Computed values

Within hybrid DFT (HSE06), CaMgSn (F4̄3m) is found to have a calculated bandgap of 0.00 eV. Ag₂BiF₆Na (P2₁/c) was studied in hybrid DFT (HSE06), where its calculated minimum direct band gap equals 5.17 eV. FFeO (Amm2) was studied in r2SCAN+rVV10, where its highest magnetic moment on any atom equals 3.67 μ_B, its saturation magnetisation μ_0M_s equals 0.00 T and its energy gain of the FM state over the most stable alternative spin configuration equals -383 meV per magnetic atom. Experimentally, FFeO (tetragonal, P42/mnm) has an ordered moment of 4.8 μB (for Fe, neutron diffraction). Within r2SCAN+rVV10, Te₃Y₂ (P3̄m1) is found to have a volume per atom of 35.1 A^3/atom. Within r2SCAN+rVV10, K2US4 (I4/mmm) is found to have a ΔH_f of -1.45 eV per atom. YbLu2ScO6 (R3) was studied in DFT (r2SCAN), where its highest magnetic moment on any atom equals 0.93 μ_B, its saturation magnetisation μ_0M_s equals 0.09 T and its energy gain of the FM state over the most stable alternative spin configuration equals 0.0 meV per magnetic atom. Sr2FeNbO6 (Cmmm) was studied in r2SCAN+U, where its crystallographic density D_x equals 5.51 g/cm³ and its E_compound − E_competing phases equals 20 meV/atom. Within DFT (r2SCAN), Be₂CoPd₂ (I4/mmm) is found to have a highest magnetic moment on any atom of 0.67 μ_B, a saturation magnetisation μ_0M_s of 0.14 T, a magnitude of the spin polarization at the Fermi level of 22 % and an energy gain of the FM state over the most stable alternative spin configuration of 2 meV per magnetic atom. Fe₃Pt (P6₃/mmc) was studied in DFT (r2SCAN), where its highest magnetic moment on any atom equals 3.11 μ_B, its saturation magnetisation μ_0M_s equals 2.08 T, its magnitude of the spin polarization at the Fermi level equals 60 % and its energy gain of the FM state over the most stable alternative spin configuration equals 92.5 meV per magnetic atom. In the lab, Fe3Pt (Cu3Au (L1_2) type, ordered, Pm-3m) shows a saturation moment per atom of 2.2 μB (extrapolated to 0 K, magnetization). In the lab, Fe3Pt (Pm-3m) shows an ordered moment of 2.7 μB (for Fe). Na₄O₄Si (Fddd) was studied in DFT (r2SCAN), where its ΔH_f equals -2.25 eV per atom. In the lab, Na4O4Si (P-1) shows a formation enthalpy of -2100 kJ/mol, or -2.42 eV/atom (298 K, Kubaschewski's thermochemical tables). Within hybrid DFT (HSE06), BiO₃Sb (R3̄) is found to have a calculated bandgap of 3.24 eV. Within vdW-DF3-opt2, CaCl2 (P-3m1) is found to have a magnetic moment per atom of 0.00 μB per atom.